DFT results

K₂InAlF₈ (P1) by HSE06 → computed bandgap energy 7.61 eV
Te₆O₁₁Cl₂ (Cmcm) by r2SCAN+rVV10 → computed bandgap energy 3.49 eV
K₂B₁₂H₃Br₉ (R3) by HSE06 → computed bandgap energy 4.93 eV
K16O7(O2) (Immm) by HSE06 → computed bandgap energy 3.08 eV
rubidium hydroxide (Cmc2₁) by DD-r2SCANH with spin-orbit coupling → computed bandgap energy 7.85 eV
BaMoN₂ (P4/nmm) by r2SCAN → computed bandgap energy 0.00 eV
KLi₂Sb (Pmmn) by HSE06 → computed bandgap energy 1.54 eV
MgSb2O6 (P42/mnm) by r2SCAN+rVV10 → computed bandgap energy 2.16 eV; vs measured: band gap 4.05 eV (powder, UV-vis diffuse reflectance)
L10 TiGa by r2SCAN → computed bandgap energy 0.00 eV
vacancy-ordered double perovskite cesium hexachloroplatinate by HSE06 → computed bandgap energy 3.42 eV; vs measured: optical gap 2.16 eV (powder)
Na₂MgSnTe₄ (I4̄) by DD-r2SCANH with spin-orbit coupling → computed bandgap energy 2.24 eV
SrNbO2N (I4cm) by HSE06 → computed bandgap energy 2.74 eV; vs measured: SrNbO2N (alloy, I4/mcm): band gap 1.9 eV (optical absorption edge)
CsCu₂SCl (R3̄m) by HSE06 → computed bandgap energy 3.13 eV
Ni₂Po₂Cl (R3̄m) by r2SCAN → computed bandgap energy 0.00 eV
Li₅Mg₂N₃ (R3̄m) by r2SCAN → computed bandgap energy 1.12 eV
RhBO₃ (P6₃/m) by DD-r2SCANH with spin-orbit coupling → computed bandgap energy 3.32 eV